Formula & Space group & System & Functional & Theoretical E$_{gap}$ [eV] & measured \\
\hline
Ca1 N2 Sc1 Tl1 & R3m & (11$\bar{2}$0) facet, film thickness 6.8 Å & HSEsol & 2.07 & - \\
cubic strontium fluoride & Fm$\bar{3}$m & (311) facet, film thickness 10.6 Å & GGA-PBEsol & 5.47 & - \\
NbP & I41md & (110) surface, 4.7 Å film & TPSS & 0.00 & bulk NbP (non-centrosymmetric tetragonal, I41md): band gap = 0 eV (metallic, no gap) \\
rhodium & - & (110) surface slab, around 13 angstroms thick, outermost rhodium swapped out for ruthenium & GGA-PBE & 0.00 & - \\
B-tantalum pentoxide & - & (001) facet, film thickness 8.0 Å & HSE06@PBE & 4.85 & bulk Ta2O5 (Amm2): band gap = 4.0 eV (powder, diffuse reflectance) \\
InGaSe2 & R3m & sheet, 3 layers & PBE+D3 & 0.75 & - \\
germanium diselenide & - & (110) surface slab, ~7 Å thick & HSE06 hybrid DFT & 0.00 & - \\
neodymium nitride & Fm$\bar{3}$m & - & HSE06+D3(BJ) & 0.45 & - \\
Nb1 V1 & - & (010) surface slab, t$_{film}$ ≈ 14 Å, surface ∥ parent {110}_cubic & GGA-PBEsol & 0.00 & - \\
As1 In2 P1 & R3m & (11$\bar{2}$0) facet, film thickness 8.6 Å & r2SCAN meta-GGA & 1.30 & - \\
Al2 Ga4 S3 Se3 & Cm & - & PBEsol+D3(BJ) & 1.32 & - \\
SnGe3 & R3m & (11-20) surface, 6.4 Å film, hydrogen-capped & r2SCAN meta-GGA & 1.17 & - \\
TiS2 & P-3m1 & sheet, 1 layer & r2SCAN+rVV10 & 0.30 & TiS2 (P-3m1): band gap = 1.0 eV (film, 1 layer, ARPES) \\
B1 magnesium selenide & - & - & revTPSS & 2.07 & MgSe (zincblende, F-43m): band gap = 4.0 eV \\
Sb2AsS2 & C2/m & - & revPBE+D3(BJ) & 0.00 & - \\
epsilon-lutetium sulfide & - & (0001) facet, film thickness 9.0 Å & r2SCAN+D4 & 2.84 & bulk Lu2S3 (R-3c): band gap = 3.2 eV \\